formula & space group & system & method & remark & computed band gap [eV] & measured \\
\hline
LaCuIn & P6$_{3}$/mmc & - & GGA-PBEsol & doubtful: it relaxed to a cell whose proportions differ from the given one's by over 8% & 0.00 & - \\
half-Heusler YNiSb & - & +1.6% (001) biaxial strain, out-of-plane dimension fixed & HSE & - & 0.38 & - \\
MnPtCo$_{4}$ & Cmmm & - & HSE & - & 0.00 & - \\
2H-WTe2 & P63/mmc & -0.75% uniaxial strain along [11-20] & MN12-SX & - & 1.27 & WTe2 (1T' monolayer, Pmn21): band gap 0.06 eV (monolayer, film, doped, ARPES) \\
HP1-silicon(IV) sulfide & - & - & N12-SX & - & 4.36 & - \\
Na$_{2}$ZnSnSe$_{4}$ & I$\bar{4}$2m & under an applied pressure of 1 GPa & revTPSS & - & 1.61 & - \\
Ge$_{2}$Sb$_{4}$SeTe$_{7}$ & Pm & - & B3LYP & doubtful & 0.82 & - \\
MnFeCo3Ni3 & C2/m & on the lattice of MnFePd3Ni3 & GGA-PBEsol & - & 0.00 & - \\
PbLiSeF & P4/nmm & - & HSE & - & 2.21 & - \\
YSc$_{2}$Ga$_{2}$N$_{5}$ & R3m & with the lattice vectors of YSc$_{2}$In$_{2}$N$_{5}$ & GGA-PBEsol & - & 0.53 & - \\
RbYIn$_{2}$Br$_{6}$ & R3 & with the lattice vectors of RbYIn$_{2}$Cl$_{6}$ & GW (G0W0 from r²SCAN) & - & 4.71 & - \\
Cr3Si-type Mo$_{3}$Al & - & - & SG4 & - & 0.00 & band gap 0 eV (a metal, no gap) \\
Nb$_{2}$MnFeIr$_{2}$Al$_{2}$ & P$\bar{4}$m2 & (001) biaxial strain, ε = +0.75% & PBEsol+SOC & - & 0.00 & - \\
Zr$_{3}$Co$_{2}$Cu & Cmmm & - & LAK & - & 0.00 & - \\
RbTeO$_{4}$F & P$\bar{1}$ & - & TASK & - & 3.62 & - \\
Ce2CoIr3B4C2 & C222 & - & TPSS & - & 0.00 & - \\
Fe13Ge3 & Pm-3m & +1.5% biaxial strain in the (001) plane, other dimensions held & HSE & - & 0.00 & - \\
SC16 gallium(III) arsenide & Pa$\bar{3}$ & - & HISS & - & 0.34 & GaAs (F-43m): band gap 1.43 eV (bulk) \\
Ba$_{3}$Mg$_{3}$In$_{2}$Ga & P$\bar{6}$2m & +3% (11$\bar{2}$0) biaxial strain, out-of-plane dimension fixed & HSE03 & - & 0.00 & - \\
SrMgAg2Ga2 & P-3m1 & - & MN12-SX & - & 0.00 & - \\
MgHg$_{4}$S$_{4}$Se & Imm2 & - & PBE0 & - & 1.40 & - \\
Nb$_{3}$RhCo$_{4}$Ir$_{4}$ & P2/m & - & GGA-PBEsol & - & 0.00 & - \\
Tl$_{2}$VSCl$_{5}$ & I4mm & (001) biaxial strain, ε = +3% & HSE12 & - & 2.48 & - \\
In$_{3}$Te$_{4}$ & R$\bar{3}$m & +6.75% shear deformation between [11$\bar{2}$0] and [0001] & BEEF-vdW & - & 0.00 & - \\